DFT results

formula	symmetry	case	method	remark	result	experiment
LuScSi$_2$O$_7$	C2, no. 5	-	DFT-PBEsol	-	electron effective mass m* 1.98 m0	-
In2Al2P3Sb	Pm	-	r2SCAN+rVV10	-	mean atomic volume 24.9 Å^3/atom	-
NbPBr	P$\bar{6}$m2, no. 187	fixed NbPCl cell	DFT-r2SCAN	-	electronic DOS in a window of about ±0.2 eV centered on the Fermi energy 0.398 states/eV per atom	-
HfSnO$_4$	P$\bar{4}$m2, no. 115	-	GW (G₀W₀@LDA)	-	computed energy band gap 3.40 eV	-
Cd$_2$Zn$_2$S$_3$Se	P3m1, no. 156	-	DFT (LDA)	-	direction-averaged hole mass m$_h$ (harmonic mean) 0.283 m0	-
SnGe7S2Se6	Pm	-1.6% biaxial strain in the (001) plane	DFT-PBEsol	doubtful: the gap is so narrow that the bands may be inverted	electron effective mass m* 0.23 m0	-
TiMo2TaO8	Pmm2	-	rVV10	-	mean atomic volume 11.9 Å^3/atom	-
Ta$_3$Ni$_4$	R$\bar{3}$, no. 148	-	DFT-r2SCAN	-	computed energy band gap 0.00 eV	-
ZrSe$_2$	Fm$\bar{3}$m, no. 225	-	optB88-vdW	-	mean atomic volume 24.0 Å^3/atom	-
Ta	Im$\bar{3}$m, no. 229	-	WC	-	electronic DOS in a window of about ±0.2 eV centered on the Fermi energy 1.320 states/eV per atom; mean magnitude of the group velocity on the Fermi surface 6.062 10⁵ m/s	-
HfTi3C2N2	Pmm2	+3% uniaxial strain along [010], other dimensions held	DFT-r2SCAN	-	electronic DOS in a window of about ±0.2 eV centered on the Fermi energy 0.280 states/eV per atom	-
CaMgHfGe$_2$	Cmmm, no. 65	(001) in-plane biaxial strain of -1%	DFT-PBE	-	electronic DOS in a window of about ±0.2 eV centered on the Fermi energy 0.282 states/eV per atom; total energy per atom referenced to zero strain 1.935 meV atom⁻¹; average in-plane stress (tensile positive) -1.475 GPa	-
C$_2$Si$_3$	Cm, no. 8	-	PET-MAD-S 1.6 (machine-learned potential)	-	formation energy per atom 0.05 eV/atom	-
delta-TiN	-	-	CHGNet 0.3.0 (machine-learned potential)	without LO-TO splitting	maximum zone-center phonon frequency (no LO-TO splitting) 271 cm-1	-
Ga$_4$P$_3$Sb	Amm2, no. 38	-	DFT-HSE06	-	computed energy band gap 1.02 eV	-
cubic perovskite PbSnO$_3$	-	-	PET-OMat-S (machine-learned potential)	-	G$_H$ 79.09 GPa; modulus of elasticity (Hill average) 200.6 GPa; C$_{11}$ 258.9 GPa; C$_{12}$ 86.76 GPa; C$_{44}$ 74.74 GPa; VRH Poisson's ratio 0.268	-
GeSi5N8	Pm	+3% uniaxial strain along [010], other dimensions held	DFT-PBE	-	electron effective mass m* 0.46 m0	-
β-GaN	-	(001) in-plane biaxial strain of +0.75%	DFT-PBE	without LO-TO splitting	maximum zone-center phonon frequency (no LO-TO splitting) 512 cm-1	unstrained GaN (F-43m): highest zone-centre phonon 552 cm⁻¹
TiReS$_4$	-	atomically thin sheet	DFT-PBEsol	-	electronic DOS in a window of about ±0.2 eV centered on the Fermi energy 0.320 states/eV per atom	-
YFe$_6$Ga$_6$	Immm, no. 71	fixed HfFe$_6$Ga$_6$ cell	DFT (LDA)	-	electronic DOS in a window of about ±0.4 eV centered on the Fermi energy 0.687 states/eV per atom; spin polarization around the Fermi energy -22.21 %; largest atomic spin magnetic moment 1.571 μ_B	unstrained YFe6Ga6 (alloy, I4/mmm): ordered moment 1.68 μB (for Fe, 15 K, neutron powder diffraction)
FeCoNi$_2$Si$_8$	P4mm, no. 99	-	DFT-PBE	-	formation energy per atom -0.40 eV/atom	-
BaFe$_2$Se$_4$	P6$_3$22, no. 182	-	DFT-PBE	-	net spin moment 0.00 μ_B/atom	-
Ta$_6$AlSiC$_4$	P$\bar{6}$m2, no. 187	-	DFT-r2SCAN	-	mean atomic volume 13.0 Å^3/atom	-
MgHgO$_2$	P3m1, no. 156	-	PET-OMat-S (machine-learned potential)	-	G$_H$ 29.79 GPa; modulus of elasticity (Hill average) 80.48 GPa; C$_{11}$ 118.2 GPa; C$_{12}$ 70.58 GPa; C$_{13}$ 59.30 GPa; C$_{33}$ 211.3 GPa	-